| Crystal | Symmetry | System | Theory | Remark | Result | experiment |
|---|---|---|---|---|---|---|
| ZrScY$_2$P$_4$ | P2/m, monoclinic | - | GGA-PBEsol | - | average DOS within approximately ±0.2 eV of the Fermi level 0.221 states/eV per atom; isotropic shear modulus μ (Hill approximation) 71.89 GPa; polycrystalline Young's modulus (Hill) 176.6 GPa; isotropic Poisson ratio (VRH) 0.229; polycrystalline longitudinal sound velocity 6.673 km s⁻¹; speed of sound (shear waves, polycrystal) 3.959 km s⁻¹ | - |
| BiAgOSe | P4/nmm, tetragonal | +1.5% biaxial strain in the (110) plane | r²SCAN | - | frequency of the lowest Γ-point optical mode (negative values denote imaginary frequencies) -26.49 cm⁻¹ | - |
| Na2LiAgAu2C6 | C2 | - | r²SCAN | doubtful: two programs disagree under PBEsol | average distance d$_{avg}$ from Au to the 2 nearest atoms 1.980 Å | - |
| Pb3Zn2Se2Te3 | R3m | on the lattice of Hg3Zn2Se2Te3 | r²SCAN | - | mean nearest-neighbour (NN) spacing 2.659 Å; average Pb-site bond length (4 nearest neighbors) 2.879 Å | - |
| Ga$_5$Mg | P$\bar{6}$2m, hexagonal | - | OFR2 | - | theoretical E$_g$ 0.00 eV | - |
| 15R-SiC | - | -0.8% uniaxial strain along [11-20] | r²SCAN | - | cell volume per atom 10.3 Å^3/atom | unstrained SiC (P3m1): volume = 10.33 Å³/atom (diffraction) |
| Ca$_2$RbBO$_3$Br$_2$ | R32, rhombohedral | - | r²SCAN | - | frequency of the lowest Γ-point optical mode (negative values denote imaginary frequencies) 12.88 cm⁻¹; ⟨ε$_∞$⟩ 2.246; directionally averaged long-wavelength refractive index 1.499; birefringence n$_∥$ − n$_⊥$ relative to the optic axis -0.009 | - |
| Ba2ScNaO4 | P4/mmm | - | r²SCAN | without LO-TO splitting | highest-frequency Γ mode without LO–TO splitting 529 cm⁻¹ | - |
| Sr$_2$P$_2$O$_7$ | C2/m, monoclinic | +1.12% shear strain between [001] and [010] | HSE | - | theoretical E$_g$ 6.74 eV | - |
| TaTlBa$_2$O$_6$ | Fm$\bar{3}$m, cubic | +0.8% uniaxial strain along [001] | GGA-PBEsol | without LO-TO splitting | highest-frequency Γ mode without LO–TO splitting 798 cm⁻¹ | - |
| Ti$_2$InC | R3m, rhombohedral | - | DFT-LDA | - | E$_{form}$ -0.77 eV atom⁻¹ | - |
| ZnRh$_2$Pt | Cmmm, orthorhombic | - | PBEsol+DMFT | - | highest long-lived on-site d-electron moment in the paramagnetic (PM) phase 0.100 μ_B; max. d-shell μ$_{inst}$ 1.210 μ_B; effective mass enhancement 1.163 | - |